Simulation summary

| Formula | Symmetry | observed | Method | Result |
|---|---|---|---|---|
| B3As2Sb | Cm | - | PBE | density ρ 5.458 g cm⁻³; mean NN distance 2.111 Å; cell parameter a 6.096 Å; cell parameter along the b axis 10.56 Å; cell length c 6.096 Å; β (conventional cell) 109.4 deg |
| CuAlTe2 (copper aluminum telluride) | I-42d, tetragonal | density 5.5 g/cm³ (chalcopyrite), a = 5.976, c = 11.8 Å (chalcopyrite, 298 K) | PBE | density ρ 5.102 g cm⁻³; mean NN distance 2.619 Å; cell parameter a 6.096 Å; cell length c 12.11 Å; mean bond length between the Te site and its 4 nearest neighbours 2.634 Å |
| CuScGaO4 | R3m, rhombohedral | - | PBEsol | density ρ 5.162 g cm⁻³; mean NN distance 1.959 Å; cell parameter a 3.303 Å; cell length c 24.73 Å; mean bond length between the Cu site and its 4 nearest neighbours 1.956 Å |
| C15 NaPt2 | - | a = 7.482 Å (diffraction) | PBE | density ρ 12.62 g cm⁻³; mean NN distance 2.833 Å; cell parameter a 7.576 Å; mean bond length between the Pt site and its 6 nearest neighbours 2.679 Å |
| ReSSe | P63mc, hexagonal | - | PBE+D3(BJ) | density ρ 9.245 g cm⁻³; mean NN distance 2.435 Å; cell parameter a 3.131 Å; cell length c 12.57 Å; mean bond length between the Re site and its 6 nearest neighbours 2.470 Å |
| ZrHf2NbN4 | Cmmm | - | PBEsol | density ρ 11.02 g cm⁻³; mean NN distance 2.236 Å; cell parameter a 6.326 Å; cell parameter along the b axis 8.969 Å; cell length c 3.173 Å; mean bond length between the Hf site and its 6 nearest neighbours 2.241 Å |
| As4S3Te3 | R3m, rhombohedral | - | PBE+D3(BJ) | density ρ 5.577 g cm⁻³; mean NN distance 2.690 Å; cell parameter a 3.820 Å; cell length c 55.06 Å; mean bond length between the As site and its 6 nearest neighbours 2.709 Å |
| HfSiC2 | Pmm2, orthorhombic | - | PBEsol | density ρ 7.793 g cm⁻³; mean NN distance 1.830 Å; cell parameter a 2.636 Å; cell parameter along the b axis 3.043 Å; cell length c 6.126 Å; mean bond length between the Hf site and its 2 nearest neighbours 2.279 Å |
| WO3 (tungsten(VI) oxide) | Cmcm, orthorhombic | WO3 (monoclinic, P21/c): density 7.2 g/cm³ | PBE+D3(BJ) | density ρ 5.895 g cm⁻³; mean NN distance 1.812 Å; cell parameter a 3.785 Å; cell parameter along the b axis 9.674 Å; cell length c 7.134 Å; mean bond length between the W site and its 4 nearest neighbours 1.856 Å |
| WReO6 | P4/mmm | - | PBE | density ρ 6.975 g cm⁻³; mean NN distance 1.897 Å; cell parameter a 5.395 Å; cell length c 3.812 Å; mean bond length between the Re site and its 5 nearest neighbours 1.895 Å |
| Ni3Fe | Pmmn | - | PBE | density ρ 8.677 g cm⁻³; mean NN distance 2.488 Å; cell parameter a 4.059 Å; cell parameter along the b axis 5.025 Å; cell length c 4.352 Å; minimum distance from Ni to any other atom 2.485 Å |
| Pb2RuNbO6 | P4/mmm, tetragonal | - | PBE | density ρ 8.879 g cm⁻³; mean NN distance 2.146 Å; cell parameter a 4.053 Å; cell length c 8.020 Å; mean bond length between the Pb site and its 12 nearest neighbours 2.862 Å |